BaCu2P2Sr [P-3m1, trigonal] by r²SCAN -> atomic volume 22.0 A^3/atom
AgI2Li4N [Immm, orthorhombic] by PBEsol -> atomic volume 20.5 A^3/atom
MoTa2W4 [R-3m, rhombohedral], +1.6% [0001] uniaxial strain by BEEF-vdW -> atomic volume 16.7 A^3/atom
CSi [Cmmm, orthorhombic] by vdW-DF3-opt1 -> atomic volume 14.5 A^3/atom; vs measured: CSi (R3m): volume = 10.33 Å³/atom (diffraction)
Al4Ni2TaTi [Pmm2, orthorhombic], -2% [001] uniaxial strain by HSE06 -> atomic volume 14.2 A^3/atom
LaCoIn5 [P4/mmm] by HSE06 -> atomic volume 23.3 A^3/atom
ordered PtSi0.5Ge1.5 [Pn-3m, cubic] by HSE06 -> atomic volume 17.5 A^3/atom
OZr4 [Pm-3m, cubic] by PBEsol -> atomic volume 18.2 A^3/atom
Al4Co6TiZr [I4/mmm, tetragonal] by PET-OMat-S (machine-learned potential) -> atomic volume 12.7 A^3/atom
GaMgZn [P63/mmc, hexagonal] by AM05 -> atomic volume 17.2 A^3/atom
AgAuBa2Se2Te4Y2 [Amm2, orthorhombic] by r²SCAN -> atomic volume 30.5 A^3/atom
Se2V [P42/mnm, tetragonal] by r²SCAN (remark: doubtful: it relaxed to a cell whose proportions differ from the given one's by over 8%) -> atomic volume 21.5 A^3/atom
Ag2CdSe4Si [I-42m, tetragonal], -1% [001] uniaxial strain by PBEsol -> atomic volume 24.9 A^3/atom
Sn3SrZn [I4mm, tetragonal] by PET-OMAD-S (machine-learned potential) -> atomic volume 26.9 A^3/atom
Li2NaRbS2 [P4mm, tetragonal] by PBEsol -> atomic volume 21.3 A^3/atom
ClGaS [P21/m, monoclinic] by r²SCAN+D3(BJ)-ATM+SOC -> atomic volume 24.4 A^3/atom
Br5ClInLi2Rb [P1, triclinic] by PBEsol -> atomic volume 31.2 A^3/atom
ilmenite-type CuO3V [R-3, rhombohedral] by r²SCAN -> atomic volume 9.9 A^3/atom
Ta3VC2Si2 [Pm] by PBEsol -> atomic volume 13.0 A^3/atom
TaGaAl2 [I4/mmm] by r²SCAN-L -> atomic volume 15.6 A^3/atom
OSnZr3 [Pm-3m, cubic] by HSE06 -> atomic volume 18.0 A^3/atom
Ag3AlSn2Sr6 [C2, monoclinic] by r²SCAN+D3(BJ)-ATM -> atomic volume 32.6 A^3/atom
Nb2P5Ta [Cmc21, orthorhombic] by r²SCAN -> atomic volume 17.8 A^3/atom
AgBHg2Se4 [I-4, tetragonal], (001)-plane biaxial strain: -0.8% by PBEsol -> atomic volume 23.4 A^3/atom
AsCs2F6Rb [Fm-3m, cubic] by r²SCAN -> atomic volume 20.9 A^3/atom
BiO6PSr [P312, trigonal] by r²SCAN+D3(BJ) -> atomic volume 13.3 A^3/atom
AsAuCa [P63mc, hexagonal] by PBEsol -> atomic volume 21.7 A^3/atom
CScY2Zn [P4/mmm, tetragonal] by PBEsol -> atomic volume 20.8 A^3/atom
PbS2Sr [P4/mmm, tetragonal] by PBEsol -> atomic volume 26.2 A^3/atom
cubic HfO7V2 [Pa-3, cubic] by PET-OMAD-S+D3(BJ) (machine-learned potential) -> atomic volume 17.1 A^3/atom; vs measured: volume = 16.77 Å³/atom (diffraction)
C2SSiTi4 [P-6m2, hexagonal] by HSE06 -> atomic volume 12.4 A^3/atom
Sc2RuIn [P4/mmm], at 6 GPa by mBEEF -> atomic volume 18.3 A^3/atom; vs measured: Sc2RuIn (P4/mmm) at ambient pressure: volume = 19.23 Å³/atom (293 K, diffraction)